1. Ti2VO5 (space group C2/c), temperature: 300: Boltzmann equation in the hybrid HSE06 (remark: without scattering by spins, k-mesh untested) mean lattice thermal conductivity at 300 K by the Boltzmann equation in HSE06 8.99 W/(m K), lattice thermal conductivity in its worst direction at 300 K by the Boltzmann equation in HSE06 8.17 W/(m K), ratio of the best direction's lattice thermal conductivity to the worst's at 300 K by the Boltzmann equation in HSE06 1.23
2. LaGaTeO6 (space group P-31c), temperature: 300: Boltzmann equation in the hybrid HSE06 mean lattice thermal conductivity at 300 K by the Boltzmann equation in HSE06 7.18 W/(m K), lattice thermal conductivity in its worst direction at 300 K by the Boltzmann equation in HSE06 6.07 W/(m K), ratio of the best direction's lattice thermal conductivity to the worst's at 300 K by the Boltzmann equation in HSE06 1.28, mean width of the phonons, as a share of their frequency, at 300 K by the Boltzmann equation in HSE06 1.47 %, share of the lattice thermal conductivity that is tunnelling between modes at 300 K by the Boltzmann equation in HSE06 4.72 %
3. MgCd7O8 (space group P3m1), temperature: 300: Boltzmann equation in the hybrid HSE06 mean lattice thermal conductivity at 300 K by the Boltzmann equation in HSE06 10.13 W/(m K), lattice thermal conductivity in its worst direction at 300 K by the Boltzmann equation in HSE06 9.34 W/(m K), ratio of the best direction's lattice thermal conductivity to the worst's at 300 K by the Boltzmann equation in HSE06 1.25, mean width of the phonons, as a share of their frequency, at 300 K by the Boltzmann equation in HSE06 1.26 %
4. Sr2GaTaO6 (space group I4/m), temperature: 300: Boltzmann equation in the hybrid HSE06 mean lattice thermal conductivity at 300 K by the Boltzmann equation in HSE06 4.05 W/(m K), lattice thermal conductivity in its worst direction at 300 K by the Boltzmann equation in HSE06 3.75 W/(m K), ratio of the best direction's lattice thermal conductivity to the worst's at 300 K by the Boltzmann equation in HSE06 1.24, mean width of the phonons, as a share of their frequency, at 300 K by the Boltzmann equation in HSE06 3.36 %, share of the lattice thermal conductivity that is tunnelling between modes at 300 K by the Boltzmann equation in HSE06 13.94 %
5. Sn(SeO3)2 (space group P21/c), temperature: 300, grain: 50: Boltzmann equation in the hybrid HSE06 mean lattice thermal conductivity at 300 K by the Boltzmann equation in HSE06 4.18 W/(m K), lattice thermal conductivity in its worst direction at 300 K by the Boltzmann equation in HSE06 3.07 W/(m K), ratio of the best direction's lattice thermal conductivity to the worst's at 300 K by the Boltzmann equation in HSE06 1.71, mean width of the phonons, as a share of their frequency, at 300 K by the Boltzmann equation in HSE06 2.12 %, share of the lattice thermal conductivity that is tunnelling between modes at 300 K by the Boltzmann equation in HSE06 5.68 %, mean lattice thermal conductivity in HSE06 at 300 K in grains of 50 nm 2.5 W/(m K)
6. marcasite-type RuAs2 (space group Pnnm), temperature: 300: Boltzmann equation in the hybrid HSE06 mean lattice thermal conductivity at 300 K by the Boltzmann equation in HSE06 42.28 W/(m K), lattice thermal conductivity in its worst direction at 300 K by the Boltzmann equation in HSE06 38.59 W/(m K), ratio of the best direction's lattice thermal conductivity to the worst's at 300 K by the Boltzmann equation in HSE06 1.26, mean width of the phonons, as a share of their frequency, at 300 K by the Boltzmann equation in HSE06 0.23 %, share of the lattice thermal conductivity that is tunnelling between modes at 300 K by the Boltzmann equation in HSE06 0.22 %; vs experiment: thermal conductivity 16 W/(m K) (polycrystal, 295 K, laser flash)